Computed values

r2SCAN gives manganese iridium telluride (Mn2IrTe) in P4/nmm an average volume per atom of 20 Å³/atom.
r2SCAN gives NdCrAsO in P4/nmm an average volume per atom of 18 Å³/atom. Experiment gives it a volume of 17.49 Å³/atom (300 K, diffraction).
r2SCAN gives BaLaFe2O6 in Fm-3m an average volume per atom of 12 Å³/atom.
r2SCAN+U gives LiNbO3-type gallium ferrite an average volume per atom of 10 Å³/atom.
r2SCAN+U predicts that chromium vanadium oxide (CrVO3) in R3m has an average volume per atom of 10 Å³/atom.